Computed values

Experiment gives HgO (Imm2) a volume of 16.13 Å³/atom (diffraction). When rhombohedral HgO [R3m, no. 160] is calculated with DFT (r2SCAN), the volume is 17.3 Å³ per atom. We ran PET-OMat-S (machine-learned potential) on tetragonal MoPb2 [I4/mcm, no. 140] and found that its stiffness matrix element C44 is 34.71 GPa, its frequency of the highest optical mode at Γ in the computed cell is 172.8 cm^-1, its isotropic Poisson ratio (VRH) is 0.289, its longitudinal sound speed in the polycrystalline material is 3.530 km/s, its polycrystalline transverse sound velocity is 1.923 km/s and its θD from elastic constants is 223.6 K. When trigonal Bi4As2Se3 [P-3m1, no. 164] is calculated with rVV10, the stiffness matrix element C44 is 32.27 GPa and the isotropic Poisson ratio (VRH) is 0.243. When Sn3Se2Te [P21/m] is calculated with MACE-MPA-0 (machine-learned potential), the volume is 29.3 Å³ per atom.